Calculated properties

orthorhombic barium lead zirconium oxide (BaPbZr₂O₆) (Amm2, No. 38)
functional: MACE-MPA-0+D3(BJ) (machine-learned potential)
cell volume per atom: 15 Å^3/atom

cubic sodium manganese ruthenium oxide (NaMn₃Ru₄O₁₂) (Im-3, No. 204)
functional: PBE+U
cell volume per atom: 11 Å^3/atom

B1 zinc monoxide
functional: revPBE
cell volume per atom: 10 Å^3/atom
measured: ZnO (P63mc): volume 11.80 Å³/atom (diffraction)

hexagonal intermetallic BiCu (P6₃/mmc, No. 194)
functional: PET-OMat-S (machine-learned potential)
cell volume per atom: 22 Å^3/atom